Calculated properties

We ran r²SCAN on Al7AsCu24 (Pm-3m) and found that its formation energy per atom is -0.2 eV per atom.

We ran HSE06 on Cr4Gd4O20Si (C2/m) and found that its theoretical VBM–CBM gap is 2.0 eV.

We ran r2SCAN+rVV10 on Th8FeCo6NiSb8 (F-43m) and found that its theoretical density is 10.04 g cm⁻³, its energy above the convex hull of competing phases is 101 meV atom⁻¹, its E_coh is 5.37 eV per atom and its total density of states (TDOS) at EF is 0.00 per eV per atom.

When CaCu3Co4O12 (Im-3) is calculated with r²SCAN (remark: the magnetic order is undecided), the maximum atomic magnetic moment μ_max is 0.16 Bohr magnetons, the spontaneous magnetization is 0.07 T and the absolute DOS spin polarization at EF is 97 %.

We ran HSEsol on Sc17GaTe9S18 (Imm2) and found that its magnetic moment is 0.0 μB per atom.

We ran r²SCAN on NiPd (R-3m) and found that its shear modulus μ is 69 GPa and its Young modulus is 186 GPa.

When Fe7O12Zn (P-1) is calculated with r2SCAN+U, the energy of the lowest non-ferromagnetic order relative to the ferromagnetic state is -199 meV per magnetic atom.

When Na2Mg5Al18O32F2 (C2/m) is calculated with r²SCAN, the theoretical VBM–CBM gap is 4.7 eV.

When the (001) surface of Ti4O5 (I4/m) (slab: large) is calculated with RPBE, the DFT (RPBE) adsorption energy for H* is -0.10 eV.

We ran r²SCAN on PdPt5 (C2/m) (remark: the magnetic order is undecided) and found that its magnetic moment is 0.2 μB per atom.

When B5Hf3Hg (P-3m1) is calculated with r²SCAN, the theoretical VBM–CBM gap is 0.0 eV.

When Al3CuTi2 (R-3m) is calculated with r²SCAN, the volume is 15 Å3/atom.

We ran r²SCAN on Au2CoZr6 (P-62m) and found that its magnetic moment is 0.0 μB per atom.

We ran r²SCAN on O12VY6 (R-3) and found that its elongation of the crystal's equilibrium form is 1.24, its Wulff shape flatness is 1, its percentage area of the main crystallographic form in the equilibrium habit is 82 %, its weighted surface energy of the Wulff shape is 0.70 J m⁻², its energy of formation for a particle 5 nanometres in size is -3.407 eV per atom and its particle sphericity from the Wulff construction is 0.84.

When Ge2Ni2SSe3 (Fmm2) is calculated with r²SCAN, the magnetic moment is 0.0 μB per atom.

We ran the study of adsorption in HSE06+D4 (starting from r2SCAN's structures) on In2Ni3Sb(010) surface (Immm) and found that its HSE06+D4 adsorption energy of hydrogen is -0.83 eV, its HSE06+D4 adsorption energy of sulfur is -1.53 eV and its difference in adsorption energies ΔE_ads(H) − ΔE_ads(S) from D4-corrected HSE06 is 0.70 eV.

When AcS4Y2 (Cmcm) is calculated with PBEsol, the formation energy per atom is -2.2 eV per atom.

When PbCu16Si7O24 (Pm) is calculated with B3LYP, the formation energy per atom is -1.6 eV per atom.

We ran r2SCAN+U on AgAu8Co7O16 (P-3m1) and found that its theoretical density is 10.76 g cm⁻³, its energy above the convex hull of competing phases is 51 meV atom⁻¹ and its total density of states (TDOS) at EF is 0.05 per eV per atom.

We ran r²SCAN on B6Ba3Ca5N12Na2(101) surface (P2/m) (remark: may be polar) and found that its γ_surf is 1.1 J m⁻².

When As2CsRu8Si6 (P4/mmm) is calculated with r²SCAN, the weighted surface energy of the Wulff shape is 0.72 J m⁻², the percentage area of the main crystallographic form in the equilibrium habit is 68 %, the Wulff shape flatness is 4.42, the elongation of the crystal's equilibrium form is 1, the particle sphericity from the Wulff construction is 0.66 and the energy of formation for a particle 5 nanometres in size is -0.443 eV per atom.

We ran r²SCAN on the (100) surface of Ti4ON (I41md) and found that its γ_surf is 2.3 J m⁻².

When SnTa2O6 (P21/m) is calculated with r²SCAN, the bulk modulus B0 is 45 GPa.

We ran r2SCAN+rVV10 on cubic aluminum monophosphide and found that its volume is 20 Å3/atom.

When Ce15Cu2O32 (I4/mmm) is calculated with r2SCAN+U, the bulk modulus B0 is 185 GPa.

When HfN4Ti3(100) surface (I4/mmm) is calculated with r²SCAN, the γ_surf is 1.5 J m⁻².

We ran r2SCAN+rVV10 on GdIn7Se20(20-1) surface (P21) and found that its γ_surf is 0.1 J m⁻².

When SSnSr3 (Pnma) is calculated with HSE06, the theoretical smallest direct gap is 1.18 eV and the theoretical energy gap including spin-orbit interaction is 1.10 eV.

Experiment gives TlInS2 (C2/c) a smallest direct gap of 2.28 eV (monoclinic layered, 300 K, optical measurements). When TlGaSe2-type thallium indium sulfide is calculated with HSE06, the theoretical smallest direct gap is 2.44 eV and the theoretical density is 5.41 g cm⁻³.

When MgO5Te2(001) surface (Pbcn) is calculated with r²SCAN, the γ_surf is 0.4 J m⁻².

We ran r²SCAN on InS6Sc8Se6 (Pm) and found that its shear modulus μ is 31 GPa and its Young modulus is 75 GPa.

We ran r²SCAN on Y12Ga3O5 (Ia-3d) and found that its magnetic moment is 0.0 μB per atom.